Computed values

Crystal  Symmetry  System  Functional  Remark  Result  experiment
Li3Te2  P4mm, tetragonal  -  AM05  -  density of states within about 0.2 eV of the Fermi level 0.392 states/eV per atom  -
LaZnAl  Ima2, orthorhombic  -  HISS  -  density of states within about 0.2 eV of the Fermi level 0.317 states/eV per atom  -
Ta3Mn2Fe  P4/mmm  -  DFT-r2SCAN  -  density of states within about 0.2 eV of the Fermi level 0.526 states/eV per atom; spin polarisation near the Fermi level 58.98 %; shear modulus (Hill average) 109.4 GPa; Young's modulus (Hill average) 285.0 GPa; elastic constant C11 443.4 GPa; elastic constant C12 135.9 GPa  -
Zr3SnH  Pm-3m, cubic  -  r2SCAN+SOC  -  density of states within about 0.2 eV of the Fermi level 1.010 states/eV per atom  -
SrPd2GeP  I4mm  -  optB88-vdW  -  density of states within about 0.2 eV of the Fermi level 0.471 states/eV per atom  -
Ti2WCu  P4/mmm  on the lattice of Ti2WAl  r2SCAN+rVV10  -  density of states within about 0.2 eV of the Fermi level 0.971 states/eV per atom; mean Fermi velocity 3.326 10⁵ m/s  -
GeSn  Pmna  on the lattice of SiSn  DFT-HSE06  -  density of states within about 0.2 eV of the Fermi level 0.037 states/eV per atom  -
Hf2CCd  R3m, rhombohedral  at the lattice parameters of Hf2CSn  DFT-r2SCAN  -  density of states within about 0.2 eV of the Fermi level 0.540 states/eV per atom; mean Fermi velocity 3.903 10⁵ m/s; Drude plasma energy (mean over directions) 3.990 eV; Drude plasma energy (in the basal plane) 4.565 eV; Drude plasma energy (along c) 2.467 eV; resistivity times mean free path, ρλ (mean over directions) 15.46 10⁻¹⁶ Ω m²  -
Zr3CuPd2Al3  P-62m, hexagonal  -  DFT-PBEsol  -  density of states within about 0.2 eV of the Fermi level 0.536 states/eV per atom; shear modulus (Hill average) 49.45 GPa; Young's modulus (Hill average) 132.9 GPa; elastic constant C11 222.8 GPa; elastic constant C12 78.09 GPa; elastic constant C13 134.2 GPa  -
HfZr2C2  R-3m  on the lattice of HfTi2C2  DFT-HSE06  -  density of states within about 0.2 eV of the Fermi level 0.253 states/eV per atom  -
B1 ScSe  -  +1% biaxial strain parallel to (001)  DFT (LDA)  -  density of states within about 0.2 eV of the Fermi level 0.593 states/eV per atom; mean Fermi velocity 6.631 10⁵ m/s; energy relative to the unstrained cell 2.915 meV/atom; mean in-plane stress, positive in tension 2.514 GPa  -
InSbO2  P63/mmc, hexagonal  -  v2-sregTM  -  density of states within about 0.2 eV of the Fermi level 0.153 states/eV per atom  -
Ti3Ga2  R-3m, rhombohedral  -  DFT-r2SCAN  -  density of states within about 0.2 eV of the Fermi level 0.573 states/eV per atom; spin polarisation near the Fermi level -29.28 %; largest spin moment on one atom 0.784 μB  -
Mo2Si  I4/mcm, tetragonal  [100]–[001] shear strain: +5.4%  DFT (LDA)  -  density of states within about 0.2 eV of the Fermi level 0.813 states/eV per atom; energy relative to the unstrained cell 19.13 meV/atom; shear stress 8.022 GPa  -
MoSiB4  P6/mmm  on the lattice of MoAlB4  rSCAN  -  density of states within about 0.2 eV of the Fermi level 0.482 states/eV per atom  -
MoCuNi2  I4/mmm  on the lattice of MoPtNi2  HISS  -  density of states within about 0.2 eV of the Fermi level 0.303 states/eV per atom; spin polarisation near the Fermi level 13.03 %; largest spin moment on one atom 0.542 μB  -
LaZrCu2Ga2  P-6m2  -  DFT-HSE06  -  density of states within about 0.2 eV of the Fermi level 0.841 states/eV per atom  -
Ca2Ga3Zn  Cm  -  DFT-r2SCAN  -  density of states within about 0.2 eV of the Fermi level 0.303 states/eV per atom; Drude plasma energy (mean over directions) 3.838 eV; resistivity times mean free path, ρλ (mean over directions) 21.44 10⁻¹⁶ Ω m²  -
Fe3GaAl2  P4/mmm  -3.6% biaxial strain in the (001) plane, other dimensions held  v2-sregTM  -  density of states within about 0.2 eV of the Fermi level 0.984 states/eV per atom; spin polarisation near the Fermi level -73.27 %; largest spin moment on one atom 0.697 μB  -
Nb2CoIr3  R-3m, rhombohedral  -  PBEsol+SOC  -  density of states within about 0.2 eV of the Fermi level 1.249 states/eV per atom; largest spin moment on one atom 0.407 μB; largest orbital moment on one atom, in size 0.085 μB  -
A15 V3Ge  -  -  r2SCAN+rVV10  -  density of states within about 0.2 eV of the Fermi level 1.407 states/eV per atom  -
Zr6WPt  I4/mmm  -  r2SCAN-L  -  density of states within about 0.2 eV of the Fermi level 1.148 states/eV per atom  -
MoPt2-type WPt2  -  +1% biaxial strain parallel to (001)  PBEsol+SOC  -  density of states within about 0.2 eV of the Fermi level 0.570 states/eV per atom; mean Fermi velocity 5.189 10⁵ m/s  -
ScAgZnAl  F-43m, cubic  +3% (001) biaxial strain, out-of-plane dimension fixed  DFT (LDA)  doubtful: the average over energy may be far from the value at the Fermi level itself, and can even change the other way  density of states within about 0.2 eV of the Fermi level 0.316 states/eV per atom  -
rock-salt ZrN  Fm-3m, cubic  +1.5% biaxial strain parallel to (111)  DFT-PBEsol  -  density of states within about 0.2 eV of the Fermi level 0.327 states/eV per atom; mean Fermi velocity 10.09 10⁵ m/s; Drude plasma energy (mean over directions) 8.734 eV; Drude plasma energy (in the basal plane) 8.714 eV; Drude plasma energy (along c) 8.774 eV; resistivity times mean free path, ρλ (mean over directions) 6.721 10⁻¹⁶ Ω m²  ZrN (Fm-3m): plasma energy 7.66 eV (film, 295 K, Drude-Lorentz fit to published optical spectra), plasma energy 8.07 eV (film, 295 K, Drude-Lorentz fit to published optical spectra)
ScPdCdZn  F-43m, cubic  at the lattice parameters of ScPdAuZn  mBEEF  -  density of states within about 0.2 eV of the Fermi level 0.508 states/eV per atom; mean Fermi velocity 6.008 10⁵ m/s  -
PtSe  P42/mmc, tetragonal  -  vdW-DF3-opt1  -  density of states within about 0.2 eV of the Fermi level 0.175 states/eV per atom; mean Fermi velocity 2.262 10⁵ m/s  -
Ti2WIn  P4/mmm, tetragonal  -  r2SCAN+rVV10  -  density of states within about 0.2 eV of the Fermi level 0.584 states/eV per atom; mean Fermi velocity 3.652 10⁵ m/s  -
CaSn4  I4/mmm, tetragonal  -  WC  -  density of states within about 0.2 eV of the Fermi level 0.564 states/eV per atom  -
Ta2Al3  P4/m  -  DFT-HSE06  -  density of states within about 0.2 eV of the Fermi level 0.344 states/eV per atom  -
BeCuSn2As4  I-42m, tetragonal  -  DFT (LDA)  -  density of states within about 0.2 eV of the Fermi level 0.481 states/eV per atom  -
Zr4GaSnN2  P-6m2, hexagonal  -  DFT-PBEsol  -  density of states within about 0.2 eV of the Fermi level 0.440 states/eV per atom; shear modulus (Hill average) 87.96 GPa; Young's modulus (Hill average) 222.1 GPa; elastic constant C11 258.6 GPa; elastic constant C12 91.70 GPa; elastic constant C13 111.2 GPa  -